Within r2SCAN with independent particles and HSE06's gap, at 589 nm, BaSb2O6 (P-31m) (gap: HSE06, wavelength: 589, thickness: 500) is found to have a refractive index at 589 nm, if that lies below the direct gap of 1.80 and a birefringence at 589 nm, if that lies below the direct gap of 0.031. Measurements on Y (P63/mmc) find a volume of 33.01 Å³/atom (diffraction). hcp Y (P63/mmc) was studied in DFT-r2SCAN, where its volume equals 34 Å³ per atom. Rb2AgBiF6 (Fm-3m) was studied in optB86b-vdW, where its net magnetic moment equals 0.0 μB per atom. Within DFT-r2SCAN, Rb4B9S9 (P-1) is found to have a net magnetic moment of 0.0 μB per atom. Within r2SCAN+rVV10, HgCdSe2 (I-42d) is found to have a net magnetic moment of 0.0 μB per atom. Pb2ZrTiO6 (P4mm) was studied in r2SCAN with spin-orbit coupling, where its share of Rashba's pattern in the conduction edge's spins in r2SCAN equals 100 %, its share of the conduction edge's spins on one axis in r2SCAN equals 50 %, its overall share of the conduction edge's spins on one axis in r2SCAN equals 50 % and its valley splitting of the valence edge in r2SCAN equals 0.000 meV. Within r2SCAN+rVV10, CaCdO2 (P4/mmm) is found to have a formation energy of -2.3 eV per atom. Within the study of doping limits (r2SCAN+rVV10, against HSE06's band edges), Cu2BeGeS4 (I-42m) is found to have a n-type doping limit below the conduction-band bottom of 0.846 eV and a p-type doping limit above the valence-band top of 0.06 eV. Within DFT-r2SCAN, BaSnO2 (C2/c) is found to have a density of 6.23 g/cm³, an energy above competing phases of 148 meV/atom and a cohesive energy of 4.88 eV/atom. Within DFT-r2SCAN, TiNi6Zn5 (Cmmm) is found to have a density of 8.50 g/cm³, an energy above competing phases of 16 meV/atom, a cohesive energy of 3.62 eV/atom and a states at Fermi level of 0.37 per eV per atom. rhombohedral double perovskite Ba2BiSbO6 was studied in r2SCAN+rVV10 (remark: no self-trapped carrier was found), where its hole self-trapping energy equals 0.00 eV. The (100) surface of Mg2AgGa3 (Pmm2) was studied in DFT-r2SCAN, where its work function equals 3.5 eV. CaZrTi2O7 (P-1) was studied in DFT-r2SCAN, where its bulk modulus equals 174 GPa. Within r2SCAN+rVV10, K2Ba8O8(O2) (P1) is found to have a net magnetic moment of 0.0 μB per atom. Na2GeSe3 (P21/c) was studied in the study of doping limits (r2SCAN+rVV10, against HSE06's band edges), where its n-type doping limit below the conduction-band bottom equals 0.82 eV, its p-type doping limit above the valence-band top equals 0.33 eV and its higher doping limit equals 0.82 eV. Rb2Hg3Br8 (C2/m) was studied in r2SCAN+rVV10, where its shear modulus equals 5 GPa and its Young's modulus equals 13 GPa.